Calculated properties

When Ga2GeSe (space group I-42d) (at 4 GPa) is calculated with MS2, the mean atomic volume is 22.5 A^3/atom.
When YLu2F3Br6 (space group C2/m) (-1% uniaxial strain along [001]) is calculated with r2SCAN+D3(BJ), the mean atomic volume is 27.7 A^3/atom.
When V5Pd (space group Cmmm) is calculated with r²SCAN, the mean atomic volume is 13.4 A^3/atom.
We ran r2SCAN-L on CaCu (space group Cmcm) and found that its mean atomic volume is 23.6 A^3/atom.
We ran r2SCAN+D4 on RbAuH₂I₄ (space group I222) and found that its mean atomic volume is 33.3 A^3/atom.
We ran r2SCAN+rVV10 on BaCdO₂ (space group P3₁21) and found that its mean atomic volume is 19.3 A^3/atom. In the lab, BaCdO2 (Pnma) shows a volume of 16.86 Å³/atom (diffraction).
When indium(I) selenide (In₂Se) (space group P3̄m1) (-0.5% biaxial strain in the (11-20) plane) is calculated with r²SCAN, the mean atomic volume is 27.2 A^3/atom.
When Sr2Zn2BiSbF2 (space group P4mm) is calculated with GGA-PBEsol, the mean atomic volume is 21.7 A^3/atom.